{"formula": "CoNi3Pd2", "sg": "C2", "xc": "DFT (PBEsol)", "volume [Å³/atom]": 12.0}
{"formula": "Cl2N2NbSc", "sg": "P-6m2", "xc": "MACE-MPA-0 (machine-learned potential)", "volume [Å³/atom]": 18.0}
{"formula": "Cs2AgTaS4", "sg": "Fddd", "case": "+2% uniaxial strain along [001]", "lab value": "unstrained Cs2AgTaS4 (Fddd): volume 32.40 Å³/atom (diffraction)", "xc": "MACE-MPA-0 (machine-learned potential)", "volume [Å³/atom]": 34.8}
{"formula": "O8PbRu3", "sg": "Cmmm", "case": "-0.5% biaxial strain in the (001) plane", "xc": "SevenNet-0 (machine-learned potential)", "volume [Å³/atom]": 11.7}
{"formula": "B2Ca3Fe6Ni", "sg": "R-3m", "xc": "DFT (PBE)", "volume [Å³/atom]": 14.1}
{"formula": "AlInPSb", "sg": "R3m", "case": "-2.4% biaxial strain in the (0001) plane", "xc": "DFT (PBEsol)", "volume [Å³/atom]": 26.1}
{"formula": "RuNiAl2", "sg": "P4mm", "case": "+1% uniaxial strain along [001]", "xc": "DFT (PBE)", "volume [Å³/atom]": 13.0}
{"formula": "AlGa2InO6", "sg": "R3", "xc": "DFT (PBE)", "volume [Å³/atom]": 10.4}
{"formula": "O4PbSi", "sg": "I-4", "xc": "PET-MAD-S 1.6 (machine-learned potential)", "volume [Å³/atom]": 17.9}
{"formula": "La2LuO6Y", "sg": "P21/c", "case": "+1% biaxial strain in the (001) plane", "xc": "MACE-MPA-0 (machine-learned potential)", "volume [Å³/atom]": 15.2}
{"formula": "Al4As5Ga3P2", "sg": "Cm", "xc": "DFT (PBEsol)", "volume [Å³/atom]": 22.1}
{"formula": "Ge3Pd3PtSi", "sg": "Pm", "case": "+2% biaxial strain in the (001) plane", "xc": "PET-MAD-S 1.6 (machine-learned potential)", "volume [Å³/atom]": 16.2}
{"formula": "As (arsenic)", "sg": "P4/mmm", "lab value": "As (R-3m): volume 21.30 Å³/atom (4 K, diffraction)", "xc": "r2SCAN+D3(BJ)", "volume [Å³/atom]": 19.4}
{"formula": "Cs3CeF6", "sg": "Fm-3m", "lab value": "volume 24.48 Å³/atom (diffraction)", "xc": "SevenNet-l3i5+D3(BJ) (machine-learned potential)", "volume [Å³/atom]": 26.4}
{"formula": "ClI2Na3", "sg": "P-3m1", "xc": "PBE+D3", "volume [Å³/atom]": 29.3}
{"formula": "HgZn3Se4", "sg": "Cm", "xc": "DFT (PBEsol)", "volume [Å³/atom]": 23.9}
{"formula": "AlGaIn2S6", "sg": "P1", "xc": "DFT (PBEsol)", "volume [Å³/atom]": 23.8}
{"formula": "beta-Ge3N4", "sg": "P63/m", "xc": "DFT (PBEsol)", "volume [Å³/atom]": 12.4}
{"formula": "TbMnBC", "sg": "Pnma", "xc": "DFT (PBE)", "volume [Å³/atom]": 12.2}
{"formula": "AgAl2Co", "sg": "P4/mmm", "xc": "DFT (PBE)", "volume [Å³/atom]": 14.2}
{"formula": "C2HfSc", "sg": "R-3m", "xc": "SevenNet-0 (machine-learned potential)", "volume [Å³/atom]": 12.8}
{"formula": "Ba2O6SnTi", "sg": "P4/mmm", "xc": "DFT (PBE)", "volume [Å³/atom]": 14.1}
{"formula": "NiPt", "sg": "Pm-3m", "xc": "DFT-LDA", "volume [Å³/atom]": 12.5}
{"formula": "Fe3Ni3AlSb", "sg": "Amm2", "case": "+1.5% biaxial strain in the (001) plane", "xc": "SevenNet-l3i5 (machine-learned potential)", "volume [Å³/atom]": 12.7}